Calculated properties

compound  symmetry  case  method  remark  result  experiment
Mo1 Se1 Te3 W1  -  two-dimensional crystal  DFT (PBEsol)  doubtful  work function 4.72 eV  -
(10-10)-oriented Mg1 Se2 Zn1 surface  R-3m, #166  film 7.7 angstroms in thickness  DFT (r2SCAN)  -  mean distance to the nearest neighbour 2.452 Å; distance between the film's outermost nuclei 7.271 Å; shortest distance between two atoms 2.352 Å  -
Al2 B4 N3 P3  C2, #5  -  DFT (r2SCAN)  -  mean distance from N to its 2 nearest neighbours 1.562 Å; mean distance from P to its 2 nearest neighbours 1.955 Å  -
Al1 B5 N6  Cm, #8  neutral missing N atom (site 6 of 6), 36-atom supercell  rVV10  -  net spin moment of the cell 1 μB; largest spin moment on one atom 0.051 μB  -
(110)-oriented L10 CoNi surface  P4/mmm, #123  film 3.4 angstroms in thickness  DFT (PBEsol)  -  net magnetic moment 1.31 μB per atom  -
WGe2 (tungsten digermanide)  I4/mmm, #139  -  r²SCAN+rVV10  -  density of states within about 0.4 eV of the Fermi level 0.221 states/eV per atom  -
Sr3CdF8  Pm-3m  -  PET-MAD-S 1.6 (machine-learned potential)  -  bulk modulus 81 GPa  -
MgGeO3 (magnesium metagermanate)  R32, #155  neutral missing Ge atom, 40-atom supercell  DFT (PBEsol)  -  mean outward shift of the defect site's first shell of neighbours 0.199 Å; largest shift of a host atom 0.236 Å  -
perovskite lanthanum titanium trioxide  Pnma, #62  -  DFT (PBE)  -  density of states within about 0.4 eV of the Fermi level 0.432 states/eV per atom  -
SbSeI (antimony selenoiodide)  Pnma, #62  S substituting for I, 1/8 substitution  r²SCAN+D4  -  theoretical widest gap near the Fermi level 1.411 eV; theoretical gap between filled and empty levels 0.000 eV  undoped SbSeI (Pnma): optical gap 1.63 eV (optical absorption)
Ga4 S3 Se1  Cm, #8  two-dimensional crystal, 2 monolayers  PBE+D3  doubtful  ionization potential 5.87 eV  -
GaAlN2  Pmc21  (010) surface, 10.9 Å film  PBE0@PBE  -  ionization potential 7.08 eV  -
NaCuCl2  P3m1  (11-20) surface, 4.1 Å film  PET-OMAD-S+D3(BJ) (machine-learned potential)  -  surface energy 0.25 J/m²  -
CoNi3  P63/mmc  (0001) surface, 4.0 Å film  DFT (PBEsol)  -  theoretical band gap 0.00 eV  -
zinc-blende indium phosphide  F-43m, #216  Pb substituting for In, 1/27 substitution  DFT (r2SCAN)  doubtful  substitution energy 1.64 eV  -
(010)-oriented Bi1 S2 Sb3 Te4 surface  Cm, #8  film 8.3 angstroms in thickness  PET-OMAD-S (machine-learned potential)  -  surface energy 0.29 J/m²  -
Co1 Sc1 Si1  Pnma, #62  -  PET-OMat-S (machine-learned potential)  -  formation energy -0.84 eV per atom  -
SiO2  -  (001) film, about 9 Å thick  PBE+D4  -  ionization potential 8.14 eV  -
In3GaTe4  I-42m  (100) surface, 8.3 Å film  DFT (r2SCAN)  -  surface energy 0.16 J/m²  -
Ir3 Pd1  Pm-3m, #221  -  DFT-LDA  -  theoretical band gap 0.00 eV  -
(11-20)-oriented Al7 Cu1 surface  R-3m, #166  film 5.7 angstroms in thickness  DFT-LDA  -  work function 4.15 eV  -
(10-10)-oriented 4H-silicon carbide surface  -  film thickness: 10.7 Å, termination: H  DFT (PBE)  -  electron affinity 2.42 eV  -
BiCrO3  R32  -  DFT (PBEsol)  -  theoretical band gap 0.18 eV  BiCrO3 (monoclinic distorted perovskite, C2/c): band gap 1.4 eV (powder, soft X-ray emission and absorption)
Mg3 O4 Zn1  Pmm2, #25  N substituting for O (site 4 of 4), 1/16 substitution  DFT (PBEsol)  doubtful: the moment doesn't fit the electron count, so bands are partly filled on this k-mesh  theoretical widest gap near the Fermi level 1.784 eV; theoretical gap between filled and empty levels 0.000 eV  -